Relaxed structures from a DFT study of Mg on Hf's site in HfO2 (P42/nmc)

They can include metastable forms and reference structures, such as a clean host or a free molecule. Learned potentials proposed many of the starting structures, and made any amorphous part.

A periodic cell (Hf19MgO40), relaxed in r2SCAN with forces of up to 0.37 eV/Å left:
60
Lattice="3.5764 7.1528 -5.2019 3.5764 7.1528 5.2019 7.1528 -3.5764 -5.2019" pbc="T T T"
O 9.813 2.582 -8.086
O 8.061 4.49 -7.554
Hf 6.251 4.522 -6.514
Hf 9.803 4.588 -6.429
O 6.298 2.691 -5.597
O 9.709 2.735 -5.553
O 6.025 6.358 -5.469
O 9.848 6.401 -5.472
O 13.692 9.884 -5.5
O 8.021 1.017 -4.997
O 4.489 4.31 -5.002
O 8.013 4.625 -4.98
O 7.953 8.112 -5.02
O 11.758 8.105 -4.976
Hf 4.451 2.516 -4.003
Hf 8.033 2.818 -3.973
Hf 8.077 -0.619 -3.867
Hf 4.462 5.957 -3.865
Hf 11.649 6.281 -3.95
Hf 8.012 6.407 -3.872
Hf 8.06 9.837 -3.884
Hf 11.64 9.844 -3.904
O 4.553 8.032 -3.69
O 6.232 2.638 -2.981
O 9.814 2.733 -2.955
O 2.699 2.59 -2.915
O 6.269 6.067 -2.894
O 9.796 6.192 -2.896
O 9.855 9.891 -2.941
O 6.305 10.076 -2.916
O 6.283 -0.907 -2.849
O 4.513 0.884 -2.406
O 8.055 0.925 -2.357
O 7.993 4.37 -2.355
O 11.588 7.965 -2.392
O 8.069 8.055 -2.424
O 8.093 11.727 -2.354
O 4.419 4.431 -2.347
O 4.558 8.022 -2.191
Hf 2.754 0.917 -1.399
Hf 6.274 0.981 -1.372
Hf 9.773 4.405 -1.417
Hf 2.604 4.501 -1.293
Hf 6.215 4.54 -1.326
Hf 9.827 7.964 -1.317
Hf 6.312 11.52 -1.292
Mg 6.406 7.968 -1.246
O 2.389 2.61 -0.308
O 6.244 2.714 -0.318
O 10.115 6.12 -0.295
O 6.263 9.744 -0.272
O 6.217 6.209 -0.203
O 4.309 4.448 0.239
O 8.139 4.437 0.221
O 8.253 7.902 0.221
O 4.251 8.053 0.337
Hf 8.071 6.17 1.298
Hf 4.497 6.252 1.292
O 6.313 6.289 2.332
O 4.486 7.999 2.978

A periodic cell (Hf47MgO96), relaxed in r2SCAN:
144
Lattice="0 -7.1528 10.4038 7.1528 -10.7293 0 7.1528 10.7293 0" pbc="T T T"
O 8.03 -6.08 0.228
O 8.042 -2.652 0.245
O 4.354 0.883 0.21
O 8.044 7.821 0.236
O 4.632 -6.343 0.304
O 4.344 -2.616 0.283
O 11.753 -2.633 0.306
O 8.054 0.884 0.271
O 11.717 0.872 0.262
O 4.328 4.376 0.291
O 8.046 4.413 0.272
Hf 4.463 -4.465 1.249
Hf 8.045 -7.774 1.335
Hf 11.608 -4.507 1.27
Hf 8.05 -4.36 1.335
Hf 0.899 -1.216 1.343
Hf 4.43 -0.854 1.323
Hf 8.026 -0.886 1.32
Hf 4.444 2.615 1.342
Hf 8.028 2.644 1.323
Hf 11.621 2.649 1.341
Hf 11.617 -0.888 1.353
Hf 8.042 6.115 1.361
O 8.131 -9.86 1.486
O 6.259 -8.067 2.349
O 9.845 -7.841 2.296
O 2.676 -4.571 2.287
O 6.26 -4.493 2.287
O 9.821 -4.435 2.301
O 2.696 -1.141 2.308
O 6.219 -0.946 2.293
O 9.815 -0.9 2.304
O 9.816 2.624 2.298
O 6.236 2.678 2.312
O 6.255 6.235 2.305
O 13.414 -0.929 2.356
O 4.443 0.878 2.814
O 4.449 -6.3 2.881
O 8.021 -6.258 2.87
O 4.479 -2.801 2.905
O 0.874 -2.739 2.88
O 8.034 -2.683 2.868
O 11.604 -2.703 2.892
O 7.998 0.861 2.877
O 11.589 0.863 2.886
O 8.038 4.435 2.921
O 4.49 4.525 2.902
O 8.128 -9.864 2.974
Hf 6.187 -9.864 3.95
Hf 9.852 -6.379 3.91
Hf 6.222 -6.272 3.887
Hf 2.696 -6.224 3.934
Hf 6.246 -2.7 3.894
Hf 9.829 -2.736 3.919
Hf 13.376 -2.707 3.906
Hf 2.705 -2.6 3.927
Hf 6.174 0.882 3.897
Hf 9.776 0.887 3.917
Hf 6.239 4.46 3.928
Mg 2.799 0.863 3.998
O 6.148 -11.673 4.915
O 6.157 -8.039 4.906
O 6.26 -4.486 4.904
O 9.817 -4.538 4.904
O 13.391 -4.487 4.93
O 2.666 -4.434 4.916
O 6.34 -0.914 4.882
O 9.831 -0.915 4.894
O 6.298 2.668 4.907
O 9.852 2.683 4.902
O 9.837 -8.1 4.98
O 2.679 -0.893 5.001
O 4.477 -9.856 5.484
O 7.853 -9.865 5.458
O 8.011 -6.307 5.462
O 11.632 -6.303 5.471
O 4.432 -6.234 5.462
O 0.84 -2.682 5.482
O 4.502 -2.668 5.48
O 8.078 -2.715 5.48
O 11.562 -2.726 5.492
O 4.606 0.859 5.502
O 8.101 0.897 5.501
O 8.057 4.473 5.578
Hf 8.069 -8.103 6.444
Hf 8.063 -11.622 6.477
Hf 11.574 -8.093 6.476
Hf 4.484 -8.045 6.462
Hf 4.471 -4.457 6.48
Hf 8.047 -4.51 6.456
Hf 11.597 -4.511 6.482
Hf 0.88 -4.442 6.534
Hf 4.425 -0.894 6.514
Hf 8.035 -0.91 6.474
Hf 11.625 -0.926 6.497
Hf 8.028 2.661 6.54
O 6.264 -11.67 7.508
O 6.278 -8.082 7.491
O 9.807 -8.099 7.539
O 2.7 -8.013 7.514
O 2.699 -4.55 7.514
O 6.266 -4.458 7.492
O 13.372 -4.538 7.521
O 9.812 -4.449 7.501
O 6.248 -0.904 7.501
O 9.82 -0.893 7.505
O 6.21 2.709 7.52
O 9.814 -11.662 7.561
O 4.535 -6.28 8.023
O 11.539 -6.267 8.049
O 8.046 -13.497 8.081
O 8.048 -9.874 8.06
O 4.454 -9.835 8.077
O 8.052 -6.251 8.067
O 4.439 -2.733 8.087
O 8.032 -2.675 8.085
O 11.629 -2.706 8.089
O 4.459 0.876 8.098
O 8.031 0.923 8.087
O 0.877 -6.294 8.263
Hf 2.76 -6.281 9.011
Hf 13.309 -6.284 9.037
Hf 6.256 -13.413 9.123
Hf 2.673 -9.863 9.111
Hf 6.246 -9.81 9.052
Hf 9.82 -9.821 9.09
Hf 6.285 -6.272 9.07
Hf 9.798 -6.272 9.112
Hf 2.667 -2.694 9.14
Hf 6.24 -2.732 9.062
Hf 9.827 -2.722 9.055
Hf 6.251 0.863 9.126
O 6.514 -15.288 10.123
O 6.143 -11.566 10.078
O 9.928 -11.582 10.118
O 2.415 -8.001 10.12
O 6.231 -8.033 10.102
O 9.869 -8.047 10.131
O 2.395 -4.561 10.111
O 6.226 -4.507 10.11
O 9.885 -4.491 10.113
O 6.13 -0.979 10.09
O 9.966 -0.967 10.082
O 6.513 2.719 10.129

A periodic cell (Hf19MgO40, charge +1, atomic moments summing to 0.9 μB), relaxed in r2SCAN with forces of up to 0.35 eV/Å left:
60
Lattice="3.5764 7.1528 -5.2019 3.5764 7.1528 5.2019 7.1528 -3.5764 -5.2019" pbc="T T T"
O 9.796 2.682 -8.108
O 8.063 4.697 -7.445
Hf 6.299 4.525 -6.454
Hf 9.941 4.505 -6.52
O 6.195 2.71 -5.476
O 9.846 2.695 -5.526
O 6.135 6.336 -5.462
O 13.397 9.931 -5.543
O 9.863 6.306 -5.436
O 8.034 0.924 -4.976
O 12.081 7.774 -4.997
O 8.008 8.077 -4.986
O 4.306 4.514 -4.938
O 7.984 4.509 -4.874
Hf 11.695 9.609 -4.052
Hf 8.059 2.707 -3.883
Hf 7.985 6.327 -3.908
Hf 4.425 6.406 -3.94
Hf 8.118 -0.799 -3.821
Hf 11.5 6.155 -3.823
Hf 8.046 9.797 -3.794
Hf 4.488 2.943 -3.721
O 9.901 2.53 -2.958
O 6.289 -0.835 -2.871
O 2.641 2.67 -2.888
O 6.266 2.727 -2.86
O 6.223 6.109 -2.906
O 9.929 9.815 -2.91
O 9.744 6.265 -2.828
O 6.268 10.008 -2.761
O 4.443 0.924 -2.389
O 8.014 0.977 -2.353
O 4.475 8.02 -2.421
O 11.597 8.003 -2.407
O 8.024 8.084 -2.391
O 4.444 4.41 -2.252
O 8.089 4.36 -2.26
O 8.159 11.606 -2.329
Mg 6.209 7.679 -1.564
Hf 6.31 11.797 -1.452
Hf 6.198 0.844 -1.402
Hf 9.822 8.154 -1.413
Hf 2.65 0.95 -1.346
Hf 2.619 4.471 -1.282
Hf 6.303 4.419 -1.235
Hf 9.786 4.66 -1.199
O 6.468 2.532 -0.286
O 2.642 2.701 -0.231
O 6.341 6.19 -0.217
O 9.519 6.463 -0.24
O 6.833 9.047 -0.146
O 0.75 1.047 0.263
O 4.557 4.391 0.278
O 4.425 8.055 0.262
O 7.872 8.281 0.313
O 8.075 4.392 0.374
Hf 4.547 6.214 1.207
Hf 8.003 6.119 1.371
O 6.213 6.365 2.354
O 4.392 8.145 2.904

A periodic cell (Hf19MgO40, charge +2), relaxed in r2SCAN with forces of up to 0.30 eV/Å left:
60
Lattice="3.5764 7.1528 -5.2019 3.5764 7.1528 5.2019 7.1528 -3.5764 -5.2019" pbc="T T T"
O 9.812 2.546 -7.984
O 8.079 4.545 -7.524
Hf 6.307 4.534 -6.519
Hf 9.829 4.609 -6.39
O 6.225 2.767 -5.462
O 6.011 6.312 -5.455
O 9.822 2.758 -5.433
O 9.849 6.406 -5.371
O 13.659 10.006 -5.396
O 8.011 1.081 -4.994
O 11.915 8.015 -4.971
O 7.895 8.128 -5.048
O 8.046 4.609 -4.946
Hf 7.995 -0.62 -3.917
Hf 4.589 2.549 -3.91
Hf 8.085 2.834 -3.898
Hf 7.945 6.433 -3.907
Hf 8.243 9.791 -3.861
Hf 11.727 9.799 -3.92
Hf 4.435 5.925 -3.832
Hf 11.497 6.247 -3.793
O 4.445 8.008 -3.732
O 6.309 9.932 -2.976
O 6.296 2.651 -2.852
O 6.287 -0.868 -2.781
O 9.883 2.698 -2.848
O 6.25 6.05 -2.848
O 9.687 6.189 -2.807
O 9.973 9.811 -2.822
O 8.089 8.082 -2.49
O 4.562 0.907 -2.393
O 8.09 0.929 -2.403
O 8.157 11.676 -2.411
O 4.408 4.328 -2.349
O 8.001 4.318 -2.298
O 11.597 7.877 -2.343
O 4.519 7.995 -2.241
O 6.322 9.805 -1.494
Hf 2.742 0.936 -1.445
Hf 6.322 0.921 -1.362
Hf 6.35 11.877 -1.362
Hf 6.213 4.442 -1.298
Hf 9.731 4.542 -1.339
Mg 6.392 7.776 -1.311
Hf 9.794 8.083 -1.307
Hf 2.605 4.539 -1.226
O 2.301 2.629 -0.348
O 6.299 2.634 -0.193
O 6.205 6.128 -0.185
O 10.004 6.236 -0.197
O 4.325 4.383 0.231
O 8.111 7.985 0.174
O 7.78 11.42 0.211
O 8.123 4.448 0.277
O 4.401 8.106 0.283
Hf 4.537 6.239 1.214
Hf 8.061 6.225 1.306
O 6.27 9.569 2.017
O 6.293 6.37 2.341
O 4.422 8.136 3.019

A periodic cell (Hf19MgO40, charge +2), relaxed in r2SCAN with forces of up to 0.32 eV/Å left:
60
Lattice="3.5764 7.1528 -5.2019 3.5764 7.1528 5.2019 7.1528 -3.5764 -5.2019" pbc="T T T"
O 9.804 2.608 -7.995
O 8.035 4.472 -7.571
Hf 6.291 4.529 -6.459
Hf 9.772 4.577 -6.421
O 6.317 2.713 -5.489
O 9.661 2.763 -5.474
O 13.735 9.925 -5.477
O 6.028 6.312 -5.37
O 9.854 6.403 -5.44
O 4.44 4.303 -5.072
O 8.009 1.016 -4.986
O 8.018 4.64 -4.951
O 11.748 8.113 -5.018
O 7.908 8.054 -4.948
Hf 4.764 2.539 -4.033
Hf 11.364 6.285 -3.979
Hf 8.136 2.821 -3.923
Hf 4.377 5.904 -3.854
Hf 11.65 9.801 -3.889
Hf 8.045 -0.627 -3.84
Hf 7.864 6.373 -3.77
Hf 8.107 9.796 -3.836
O 4.484 8.018 -3.705
O 9.914 2.699 -2.869
O 6.315 10.149 -2.948
O 6.199 -0.77 -2.805
O 6.36 2.72 -2.842
O 6.123 6.058 -2.771
O 9.691 6.251 -2.814
O 9.916 9.665 -2.84
O 8.059 0.969 -2.37
O 4.314 4.241 -2.42
O 11.707 7.764 -2.398
O 7.993 8.06 -2.377
O 8.207 11.686 -2.413
O 4.421 1.23 -2.335
O 8.017 4.44 -2.338
O 4.517 8.159 -2.217
Hf 6.274 0.992 -1.358
Hf 9.8 4.456 -1.398
Hf 6.353 11.672 -1.402
Hf 2.766 0.847 -1.281
Hf 6.16 4.453 -1.3
Mg 6.329 7.831 -1.278
Hf 9.842 7.954 -1.331
Hf 2.606 4.547 -1.188
O 6.247 9.692 -0.455
O 2.409 2.625 -0.394
O 6.181 2.693 -0.21
O 10.133 6.088 -0.244
O 6.276 6.17 -0.131
O 8.141 4.378 0.216
O 4.35 4.486 0.209
O 8.37 7.882 0.248
O 4.226 8.024 0.29
O 6.269 9.655 1.046
Hf 8.066 6.121 1.249
Hf 4.611 6.271 1.291
O 6.373 6.363 2.418
O 4.556 8.203 2.915

A periodic cell (Hf19MgO40, charge +1, atomic moments summing to 0.9 μB), relaxed in r2SCAN with forces of up to 0.31 eV/Å left:
60
Lattice="3.5764 7.1528 -5.2019 3.5764 7.1528 5.2019 7.1528 -3.5764 -5.2019" pbc="T T T"
O 9.786 2.648 -7.992
O 8.028 4.571 -7.477
Hf 6.274 4.576 -6.434
Hf 9.804 4.597 -6.417
O 6.196 2.712 -5.578
O 9.731 2.771 -5.449
O 6.073 6.415 -5.447
O 9.801 6.423 -5.414
O 13.678 9.927 -5.429
O 7.931 8.201 -5.083
O 7.98 1.077 -4.997
O 4.431 4.363 -4.999
O 11.869 8.02 -4.974
O 7.995 4.616 -4.895
Hf 4.563 2.501 -4.089
Hf 7.933 6.492 -3.957
Hf 11.697 9.792 -3.952
Hf 8.057 -0.603 -3.908
Hf 8.079 2.826 -3.873
Hf 11.477 6.248 -3.851
Hf 4.431 5.969 -3.804
Hf 8.164 9.845 -3.831
O 4.578 8.039 -3.683
O 6.315 10.141 -2.971
O 9.881 2.648 -2.877
O 6.217 2.672 -2.943
O 6.274 6.013 -2.871
O 9.961 9.728 -2.901
O 6.312 -0.914 -2.813
O 9.666 6.201 -2.838
O 8.03 8.095 -2.493
O 4.544 0.881 -2.446
O 8.035 0.964 -2.376
O 11.639 7.846 -2.372
O 8.194 11.664 -2.386
O 4.347 4.405 -2.344
O 7.995 4.226 -2.236
O 4.566 7.999 -2.187
Hf 2.741 0.965 -1.488
Hf 6.26 0.975 -1.379
Hf 6.338 11.684 -1.38
Hf 6.167 4.471 -1.335
Hf 9.752 4.463 -1.337
Mg 6.419 7.815 -1.28
Hf 9.823 7.999 -1.349
Hf 2.586 4.57 -1.217
O 6.412 9.729 -0.665
O 2.301 2.644 -0.424
O 6.308 2.688 -0.257
O 10.132 6.149 -0.259
O 6.202 6.139 -0.187
O 4.307 4.423 0.233
O 8.245 7.859 0.155
O 8.188 4.446 0.314
O 4.282 8.078 0.299
Hf 8.068 6.184 1.347
Hf 4.521 6.257 1.25
O 6.269 9.546 1.915
O 6.279 6.364 2.34
O 4.429 8.09 2.965

A periodic cell (Hf47MgO96, charge +1, atomic moments summing to 0.9 μB), relaxed in r2SCAN:
144
Lattice="0 -7.1528 10.4038 7.1528 -10.7293 0 7.1528 10.7293 0" pbc="T T T"
O 8.026 -6.043 0.203
O 8.027 -2.623 0.206
O 4.349 0.938 0.188
O 8.074 0.915 0.239
O 11.679 0.922 0.225
O 8.029 7.871 0.233
O 4.619 -6.301 0.294
O 4.342 -2.579 0.274
O 11.792 -2.604 0.292
O 4.315 4.405 0.267
O 8.036 4.454 0.257
Hf 11.632 -4.468 1.242
Hf 4.471 -4.421 1.245
Hf 8.023 -7.74 1.31
Hf 8.057 -4.325 1.311
Hf 0.906 -1.174 1.348
Hf 8.012 -0.862 1.276
Hf 11.653 -0.852 1.299
Hf 4.442 -0.798 1.291
Hf 4.487 2.66 1.333
Hf 8.047 2.678 1.288
Hf 11.62 2.688 1.321
Hf 8.051 6.154 1.339
O 8.105 -9.825 1.443
O 9.829 -0.892 2.204
O 6.246 -8.03 2.342
O 9.849 -7.831 2.282
O 2.673 -4.52 2.296
O 6.269 -4.461 2.265
O 9.833 -4.49 2.29
O 2.714 -1.072 2.321
O 6.225 -0.945 2.273
O 6.269 2.706 2.308
O 9.818 2.656 2.299
O 6.273 6.285 2.293
O 13.409 -0.898 2.353
O 8.01 -6.226 2.825
O 8.061 -2.67 2.837
O 4.479 0.895 2.767
O 8.009 0.867 2.849
O 4.526 4.543 2.847
O 8.114 -9.844 2.93
O 4.448 -6.26 2.865
O 4.488 -2.803 2.899
O 0.882 -2.693 2.878
O 11.602 -2.698 2.87
O 11.592 0.886 2.86
O 8.048 4.472 2.906
Hf 9.861 -6.221 3.834
Hf 6.19 -9.856 3.93
Hf 6.226 -6.251 3.851
Hf 2.699 -6.188 3.922
Hf 6.266 -2.688 3.883
Hf 9.841 -2.655 3.89
Hf 13.372 -2.704 3.904
Hf 2.717 -2.629 3.89
Mg 2.805 0.716 3.892
Hf 6.187 0.89 3.875
Hf 9.781 0.937 3.876
Hf 6.252 4.474 3.898
O 9.855 -8.135 4.595
O 6.388 -0.892 4.848
O 9.85 -0.86 4.85
O 6.166 -11.651 4.905
O 6.215 -8.005 4.907
O 6.335 -4.489 4.884
O 13.332 -4.496 4.915
O 2.68 -4.416 4.933
O 9.832 -4.445 4.894
O 6.252 2.692 4.91
O 9.865 2.715 4.903
O 2.678 -0.951 5.007
O 7.866 -9.868 5.408
O 8.133 -6.299 5.423
O 11.535 -6.298 5.427
O 4.455 -6.211 5.44
O 4.503 -9.818 5.464
O 0.78 -2.703 5.48
O 4.574 -2.665 5.47
O 8.085 -2.681 5.46
O 11.579 -2.688 5.481
O 4.607 0.838 5.457
O 8.105 0.937 5.48
O 8.046 4.488 5.563
Hf 8.032 -11.621 6.436
Hf 7.933 -8.093 6.408
Hf 11.697 -8.093 6.428
Hf 4.446 -8.014 6.439
Hf 8.057 -4.488 6.416
Hf 11.579 -4.492 6.442
Hf 4.466 -4.443 6.488
Hf 4.409 -0.892 6.503
Hf 8.015 -0.882 6.454
Hf 11.62 -0.89 6.489
Hf 8.056 2.679 6.533
Hf 0.864 -4.44 6.555
O 9.811 -8.232 7.146
O 6.257 -11.665 7.501
O 6.209 -8.058 7.497
O 2.7 -7.986 7.522
O 13.338 -4.556 7.507
O 2.691 -4.525 7.515
O 6.284 -4.475 7.476
O 9.81 -4.483 7.504
O 6.243 -0.911 7.479
O 9.811 -0.905 7.479
O 6.255 2.714 7.53
O 9.787 -11.635 7.55
O 7.996 -9.822 8.022
O 11.525 -6.35 8.01
O 8.059 -6.33 8.031
O 4.518 -6.232 8.009
O 8.029 -13.501 8.073
O 4.431 -9.845 8.062
O 4.429 -2.719 8.067
O 8.033 -2.676 8.063
O 11.617 -2.698 8.072
O 4.479 0.895 8.07
O 8.038 0.927 8.075
O 0.87 -6.249 8.263
Hf 9.797 -9.82 8.989
Hf 2.756 -6.232 9.017
Hf 6.285 -6.232 9.038
Hf 13.289 -6.249 9.02
Hf 6.243 -2.698 9.035
Hf 9.821 -2.663 9.033
Hf 6.236 -13.372 9.108
Hf 2.665 -9.823 9.115
Hf 6.22 -9.777 9.054
Hf 9.801 -6.176 9.086
Hf 2.652 -2.655 9.133
Hf 6.247 0.899 9.128
O 9.874 -8.028 9.935
O 6.486 -15.252 10.119
O 6.124 -11.536 10.068
O 9.93 -11.53 10.101
O 2.415 -7.965 10.121
O 6.214 -7.988 10.093
O 13.638 -7.964 10.135
O 2.372 -4.518 10.115
O 6.235 -4.476 10.1
O 9.862 -4.431 10.114
O 6.131 -0.956 10.072
O 9.94 -0.926 10.082

A periodic cell (Hf47MgO96, charge +2), relaxed in r2SCAN:
144
Lattice="0 -7.1528 10.4038 7.1528 -10.7293 0 7.1528 10.7293 0" pbc="T T T"
O 8.001 -6.043 0.219
O 8.007 -2.623 0.237
O 4.37 0.909 0.2
O 4.61 -6.292 0.313
O 4.345 -2.576 0.295
O 11.711 -2.58 0.287
O 11.651 0.923 0.254
O 8.034 0.962 0.257
O 4.283 4.419 0.299
O 7.993 4.473 0.291
O 8.006 7.868 0.269
Hf 7.957 -7.744 1.301
Hf 11.638 -4.454 1.25
Hf 4.479 -4.414 1.268
Hf 8.045 -4.323 1.324
Hf 11.689 -0.852 1.342
Hf 4.496 -0.813 1.345
Hf 8.039 -0.844 1.262
Hf 4.573 2.655 1.301
Hf 8.084 2.701 1.323
Hf 11.615 2.696 1.34
O 8.021 -9.836 1.426
Hf 0.916 -1.177 1.386
Hf 8.067 6.166 1.393
O 9.838 -0.879 2.241
O 9.842 -7.977 2.313
O 6.268 -4.481 2.296
O 9.83 -4.503 2.32
O 6.28 -0.967 2.313
O 6.296 2.738 2.334
O 9.834 2.652 2.338
O 6.272 6.28 2.311
O 6.229 -8.03 2.391
O 2.695 -4.498 2.355
O 2.732 -1.043 2.352
O 13.413 -0.964 2.394
O 4.537 0.89 2.748
O 8.022 -6.252 2.818
O 4.51 4.525 2.838
O 8.086 -9.874 2.912
O 4.44 -6.259 2.896
O 4.519 -2.775 2.911
O 0.903 -2.705 2.919
O 8.079 -2.689 2.87
O 11.598 -2.699 2.885
O 8.017 0.9 2.875
O 11.614 0.882 2.898
O 8.064 4.491 2.95
O 9.87 -8.101 3.79
Hf 9.857 -6.025 3.841
Hf 6.225 -6.231 3.851
Hf 2.746 -2.659 3.894
Hf 6.294 -2.653 3.933
Hf 9.849 -2.561 3.895
Mg 2.826 0.618 3.873
Hf 6.2 0.93 3.905
Hf 9.793 0.964 3.897
Hf 6.237 4.479 3.891
Hf 6.206 -9.79 3.978
Hf 2.704 -6.162 3.986
Hf 13.377 -2.673 3.958
O 6.225 -11.586 4.941
O 6.408 -4.504 4.902
O 13.25 -4.522 4.925
O 9.833 -4.327 4.944
O 6.276 -0.836 4.901
O 9.861 -0.819 4.902
O 9.856 2.727 4.944
O 6.242 -7.958 4.972
O 2.67 -4.391 5.003
O 2.664 -1.004 5.03
O 6.237 2.723 4.963
O 7.981 -9.788 5.403
O 8.284 -6.32 5.436
O 11.389 -6.327 5.439
O 4.458 0.925 5.433
O 7.857 -13.434 5.534
O 4.526 -9.779 5.503
O 4.445 -6.182 5.471
O 4.6 -2.673 5.493
O 8.026 -2.624 5.494
O 11.641 -2.637 5.503
O 8.075 0.951 5.498
O 8.063 4.51 5.613
Hf 8.042 -11.58 6.434
Hf 8.056 -4.472 6.434
Hf 7.915 -8.058 6.5
Hf 11.714 -8.067 6.519
Hf 4.435 -7.981 6.482
Hf 11.58 -4.468 6.45
Hf 4.451 -4.42 6.549
Hf 4.421 -0.856 6.481
Hf 11.635 -0.854 6.529
Hf 8.015 -0.85 6.517
Hf 8.066 2.694 6.55
Hf 0.867 -4.424 6.623
O 9.808 -8.217 7.148
O 6.271 -11.644 7.539
O 13.322 -4.551 7.539
O 9.81 -4.464 7.535
O 6.288 -4.442 7.506
O 6.23 -0.887 7.512
O 9.818 -0.89 7.518
O 9.798 -11.58 7.556
O 2.691 -7.965 7.564
O 6.184 -8.027 7.565
O 2.689 -4.495 7.594
O 6.29 2.751 7.586
O 7.983 -9.788 8.042
O 8.036 -6.299 8.042
O 11.523 -6.349 8.042
O 4.504 -6.203 8.038
O 8.032 -13.492 8.112
O 4.426 -9.831 8.097
O 4.424 -2.693 8.09
O 11.613 -2.679 8.091
O 8.036 -2.642 8.091
O 8.036 0.924 8.104
O 4.496 0.954 8.073
O 0.87 -6.192 8.341
Hf 9.805 -9.803 9.001
Hf 6.24 -2.667 9.049
Hf 6.235 -13.343 9.123
Hf 6.219 -9.765 9.093
Hf 2.752 -6.228 9.078
Hf 6.265 -6.226 9.076
Hf 9.782 -6.154 9.1
Hf 13.283 -6.244 9.061
Hf 9.826 -2.644 9.058
Hf 2.664 -9.816 9.152
Hf 2.657 -2.65 9.169
Hf 6.247 0.915 9.16
O 9.765 -7.999 9.95
O 6.119 -11.526 10.105
O 9.897 -11.521 10.12
O 2.39 -7.972 10.148
O 6.237 -7.979 10.14
O 6.161 -4.45 10.128
O 6.074 -0.929 10.091
O 9.924 -0.92 10.133
O 6.46 -15.238 10.166
O 13.598 -7.965 10.187
O 2.401 -4.51 10.222
O 9.842 -4.41 10.153

A periodic cell (Hf19MgO40, charge +2), relaxed in HSE06:
60
Lattice="3.5764 7.1528 -5.2019 3.5764 7.1528 5.2019 7.1528 -3.5764 -5.2019" pbc="T T T"
O 9.814 2.559 -7.971
O 8.08 4.54 -7.547
Hf 6.309 4.533 -6.522
Hf 9.834 4.601 -6.397
O 6.229 2.765 -5.446
O 9.831 2.757 -5.417
O 6.013 6.314 -5.437
O 9.845 6.399 -5.357
O 13.65 10 -5.383
O 7.905 8.129 -5.065
O 8.012 1.079 -5.016
O 8.044 4.603 -4.964
O 11.907 8.014 -4.988
Hf 7.998 -0.614 -3.921
Hf 4.594 2.551 -3.906
Hf 8.083 2.829 -3.9
Hf 7.945 6.43 -3.914
Hf 8.232 9.8 -3.858
Hf 11.72 9.8 -3.915
Hf 4.443 5.928 -3.83
Hf 11.492 6.246 -3.792
O 4.456 8.013 -3.712
O 6.301 9.925 -2.94
O 6.297 -0.873 -2.766
O 6.293 2.65 -2.834
O 9.881 2.707 -2.835
O 6.257 6.056 -2.829
O 9.687 6.195 -2.794
O 9.961 9.819 -2.803
O 8.083 8.084 -2.503
O 4.561 0.893 -2.41
O 8.088 0.94 -2.421
O 4.411 4.331 -2.359
O 11.595 7.892 -2.362
O 8.153 11.666 -2.422
O 8 4.322 -2.315
O 4.525 7.982 -2.272
O 6.307 9.793 -1.507
Hf 2.75 0.931 -1.445
Hf 6.322 0.917 -1.359
Hf 6.346 11.872 -1.362
Hf 6.216 4.444 -1.291
Hf 9.725 4.535 -1.344
Mg 6.393 7.771 -1.314
Hf 9.789 8.084 -1.307
Hf 2.609 4.537 -1.23
O 2.308 2.627 -0.338
O 6.305 2.63 -0.174
O 6.21 6.137 -0.169
O 9.995 6.232 -0.185
O 4.33 4.385 0.216
O 8.103 7.991 0.162
O 7.79 11.424 0.199
O 8.111 4.449 0.255
O 4.41 8.109 0.272
Hf 4.531 6.245 1.214
Hf 8.062 6.227 1.308
O 6.271 9.588 2.034
O 6.29 6.359 2.357
O 4.426 8.133 3.009

A periodic cell (Hf19MgO40, charge +1, net moment 1 μB), relaxed in HSE06 with forces of up to 0.10 eV/Å left:
60
Lattice="3.5764 7.1528 -5.2019 3.5764 7.1528 5.2019 7.1528 -3.5764 -5.2019" pbc="T T T"
O 9.792 2.654 -7.978
O 8.034 4.557 -7.5
Hf 6.277 4.571 -6.447
Hf 9.815 4.591 -6.422
O 6.212 2.717 -5.545
O 9.753 2.768 -5.427
O 6.066 6.405 -5.436
O 9.801 6.414 -5.39
O 13.676 9.935 -5.418
O 7.932 8.194 -5.093
O 7.989 1.073 -5.013
O 4.415 4.359 -5.019
O 11.871 8.024 -4.986
O 7.996 4.613 -4.916
Hf 4.566 2.51 -4.072
Hf 7.93 6.486 -3.954
Hf 8.062 -0.599 -3.901
Hf 8.073 2.822 -3.877
Hf 11.683 9.792 -3.939
Hf 4.43 5.966 -3.815
Hf 11.477 6.245 -3.85
Hf 8.14 9.849 -3.822
O 4.583 8.041 -3.665
O 6.31 10.151 -2.96
O 9.877 2.64 -2.858
O 6.217 2.681 -2.916
O 6.267 6.022 -2.854
O 9.94 9.734 -2.876
O 6.319 -0.913 -2.788
O 9.669 6.211 -2.817
O 4.551 0.883 -2.454
O 8.013 8.09 -2.497
O 8.031 0.984 -2.391
O 4.348 4.384 -2.365
O 11.635 7.865 -2.387
O 8.192 11.673 -2.406
O 7.996 4.246 -2.259
O 4.574 7.999 -2.221
Hf 2.75 0.961 -1.494
Hf 6.264 0.963 -1.365
Hf 6.332 11.697 -1.388
Hf 6.166 4.463 -1.329
Hf 9.744 4.468 -1.338
Mg 6.412 7.787 -1.291
Hf 9.813 8.009 -1.347
Hf 2.594 4.572 -1.222
O 6.386 9.706 -0.691
O 2.315 2.645 -0.419
O 6.324 2.678 -0.24
O 6.211 6.143 -0.176
O 10.117 6.152 -0.242
O 4.324 4.42 0.206
O 8.242 7.869 0.154
O 8.171 4.444 0.293
O 4.298 8.078 0.287
Hf 4.524 6.258 1.244
Hf 8.074 6.184 1.341
O 6.267 9.546 1.925
O 6.287 6.362 2.351
O 4.427 8.093 2.951
